Simulation summary

[GGA-PBEsol] TiSiC₂ (P4̄m2), at 10 GPa: volume = 11 Å³/atom
[MACE-MPA-0 (machine-learned potential)] KAuSe (Cmcm): volume = 32 Å³/atom; vs measured: volume = 29.27 Å³/atom (diffraction)
[HSE] Sc₃Pd₂Au (P4/mmm): volume = 19 Å³/atom
[r²SCAN] wurtzite BeS (P63mc), +2% biaxial strain in the (0001) plane: volume = 15 Å³/atom
[MEAM (force field)] B2 PdCu (Pm3̄m), at 12 GPa: volume = 12 Å³/atom; vs measured: PdCu (Pm-3m) at ambient pressure: volume = 13.34 Å³/atom (diffraction)
[GGA-PBEsol] IrSnTe₄ (C2/m), +3% axial strain in the [001] direction: volume = 27 Å³/atom
[SG4] V₂Ni₄Al₃Ga₃ (I4/mmm): volume = 12 Å³/atom
[GFN1-xTB (tight binding)] NiSi₂ (nickel disilicide) (Fm3̄m), biaxially strained by +3.6% in the (111) plane: volume = 15 Å³/atom; vs measured: unstrained NiSi2 (Fm-3m): volume = 13.17 Å³/atom (diffraction)
[HSE] ScPdCuGe₂ (I4̄m2), biaxially strained by -1.2% in the (001) plane: volume = 16 Å³/atom
[r2SCAN+rVV10] SrAl4 (I4/mmm): volume = 22 Å³/atom
[rev-vdW-DF2] BiSbTe₅ (Cm): volume = 36 Å³/atom
[GGA-PBEsol] Ta₅Pd (Cmmm): volume = 17 Å³/atom
[GGA-PBEsol] ZrCrGe (I4/mmm): volume = 16 Å³/atom
[r²SCAN] Cs₂InBiIBr₅ (P1) (remark: doubtful): volume = 42 Å³/atom
[GGA-PBEsol] BeZn3Te2S2 (C2): volume = 22 Å³/atom
[GGA-PBEsol] Hg₂Mg₄SeTe₅ (P3m1), +0.8% axial strain in the [112̄0] direction: volume = 33 Å³/atom